Computed values

With r2SCAN meta-GGA, we obtain for NbOs$_{2}$B$_{6}$ [Cmcm] a bulk modulus of 315 GPa.
Calculations on Li$_{2}$TiN$_{2}$ [P$\bar{3}$m1] with r2SCAN meta-GGA yield an electronic permittivity by r2SCAN of 8.75.
Calculations on 4H-SrMnO3 [P63/mmc] with r2SCAN+U yield a volume of 11.7 Å³/atom. As measured, it has a volume of 11.64 Å³/atom (diffraction).
Calculations on K$_{2}$Zn$_{3}$Te$_{4}$ [P4$_{2}$/nnm] with r2SCAN+rVV10 yield a volume of 30.4 Å³/atom.
With GGA-PBE, we obtain for Ta$_{6}$SnSb [Pm$\bar{3}$] a bulk modulus of 184 GPa.
Calculations on Sc$_{4}$CF$_{6}$ [P$\bar{4}$3m] with r2SCAN meta-GGA yield a density of 3.57 g/cm³, an energy above competing phases of 278 meV/atom, a cohesive energy of 5.65 eV/atom and a states at Fermi level of 0.05 per eV per atom.
With HSE06 hybrid DFT, we obtain for KCdInAs$_{2}$ [I$\bar{4}$m2] a calculated band gap of 0.53 eV.
With r2SCAN+rVV10, we obtain for CsFeTe$_{2}$ [C2/m] a net moment of 0.00 μB/atom.
With r2SCAN meta-GGA, we obtain for Th$_{3}$RhIr$_{2}$P$_{3}$ [P$\bar{3}$m1] a net moment of 0.00 μB/atom.
Calculations on Ca$_{2}$HfVO$_{6}$ [P2$_{1}$/c] with r2SCAN+U yield a largest atomic moment of 0.80 μB, a magnetisation of 0.10 T and a lead of parallel spins over the best other order of 2.2 meV per magnetic atom.
With HSE06 hybrid DFT, we obtain for cubic Mg$_{2}$Sn a calculated band gap of 0.20 eV. In experiments on it, the band gap is 0.33 eV (0 K, indirect).
Calculations on MgVO$_{3}$ [P$\bar{1}$] with r2SCAN meta-GGA yield a net moment of 0.00 μB/atom.